Simulation summary

PdCo [P-6m2] | WC | density of states N(E) averaged over approximately EF ± 0.2 eV 1.058 states/eV per atom | average electron speed at the Fermi level 3.280 10⁵ m/s | electron spin polarization in an energy window around EF -73.55 % | largest atomic spin magnetic moment 2.037 Bohr magnetons; vs measured: Co0.5Pd0.5 (alloy, Fm-3m): ordered moment 1.97 μB (for Co, magnetic diffuse neutron scattering)